Computed values

Crystal  Space group  Case  Method  Volume [Å³ per atom]  expt.
In₂LuAlSe₂S₄  P1, no. 1  -  GGA-PBEsol  22.0  -
Zr₃Ge₂Sn  P3m1, no. 156  -  GGA-PBEsol  22.6  -
Ga₂AlPTe₃  Cm, no. 8  -  HSE  27.8  -
KLaS₂ (potassium lanthanum sulfide)  R3̄m, no. 166  -  HSE  29.2  volume 28.79 Å³/atom (300 K, diffraction)
CoPS (cobalt phosphosulphide)  Pmn2₁, no. 31  -2% uniaxial strain along [100]  r²SCAN  13.3  -
LiZrSe2  P-3m1  -  r²SCAN  20.2  -
K₂Li₄BiAs  Pmm2, no. 25  -  rVV10  26.3  -
CaPt₃B₂  P6/mmm, no. 191  -  GGA-PBEsol  13.8  -
Ta₈ZrNb  P1̄, no. 2  -  r²SCAN  18.5  -
ZnGeAs₂ (zinc germanium diarsenide)  R3m, no. 160  -  GGA-PBEsol  22.5  ZnGeAs2 (I-42d): volume 22.40 Å³/atom (diffraction)
Y6Cu2AlIn3  I4mm  -  r²SCAN  24.1  -
Ga5AlAs4Sb2  P3m1  -  GGA-PBEsol  24.6  -
Hf₄Cr  I4/m, no. 87  at 6 GPa  HSE  19.5  -
ordered MgP₀.₅As₁.₅  Cmc2₁, no. 36  -  HSE  24.3  -
CdI2-type hafnium(IV) selenide  -  at 1.5 GPa  HSE06+D3(BJ)  22.7  -
CsZnSbBrCl₅  P1, no. 1  -  r²SCAN  34.4  -
CuPN₂  I4̄2d, no. 122  -2.4% biaxial strain in the (110) plane  GGA-PBEsol  9.2  -
Fe4GaZn  P-1  -  r²SCAN+rVV10  12.1  -
LaH₂Br  R3̄m, no. 166  at 1.5 GPa  r²SCAN+D3(BJ)  17.8  -
LiY₂AuO₂Te₂  P4̄m2, no. 115  +1.6% uniaxial strain along [100]  HISS  19.8  -
ordered In₀.₆Ga₀.₄Sb  I4̄m2, no. 119  -  PET-OMAD-S (machine-learned potential)  32.1  -
3R-molybdenum(IV) sulfide  R3m, no. 160  -1% uniaxial strain along [1-100]  LDA+SOC  16.8  unstrained MoS2 (R3m): volume 17.68 Å³/atom (diffraction)
rhombohedral trinickel carbide  -  +2% biaxial strain in the (10-10) plane  r²SCAN  9.7  -
Na6OS2  P-3m1  -  HSE  18.4  -